Computed values

Formula  Space group  System  Theory  Remark  Result  experiment
orthorhombic ZnHgSe$_2$  Cmmm  -  AM05  -  V/N 27 A^3/atom  -
cubic ZnPdP  F$\bar{4}$3m  -  r²SCAN  -  near-Fermi-level density of states (DOS, window half-width ≈ 0.2 eV) 0.425 states/eV per atom; mean Fermi speed 7.357 10⁵ m/s; direction-averaged Drude plasma frequency 6.359 eV; mean ρ$_0$ × λ over crystal directions 9.359 10⁻¹⁶ Ω m²  -
tetragonal Pd$_8$Te  I4/mmm  under uniaxial strain of +1% in the [001] direction  GGA-PBEsol  -  near-Fermi-level density of states (DOS, window half-width ≈ 0.2 eV) 1.034 states/eV per atom; E(ε) − E(0) 0.332 meV atom⁻¹; uniaxial stress (tension positive) 0.748 GPa  -
Zr2SSeTe2  P3m1  +1% uniaxial strain along [11-20], other dimensions held  vdW-DF3-opt2  -  near-Fermi-level density of states (DOS, window half-width ≈ 0.2 eV) 0.246 states/eV per atom; E(ε) − E(0) 0.654 meV atom⁻¹; uniaxial stress (tension positive) 0.869 GPa  -
monoclinic Cd$_2$Br$_3$Cl$_3$  C2  -  GGA-PBEsol  -  D$_{calc}$ 3.354 g/cm³; mean nearest-neighbour distance 2.473 Å; a 12.03 Å; lattice constant b 6.218 Å; unit-cell parameter c 9.180 Å; β angle of the conventional unit cell 124.6 °  -
orthorhombic Au$_2$Ag  Immm  -  BEEF-vdW  without LO-TO splitting  highest phonon wavenumber at q = 0 (without LO–TO splitting) 122 cm-1  -
orthorhombic V  Fddd  -  HSE  -  V/N 13 A^3/atom  V (Im-3m): volume 13.89 Å³/atom (diffraction)
triclinic YZr$_4$O$_9$  P1  external pressure of 5 GPa  r²SCAN  without LO-TO splitting  highest phonon wavenumber at q = 0 (without LO–TO splitting) 673 cm-1  -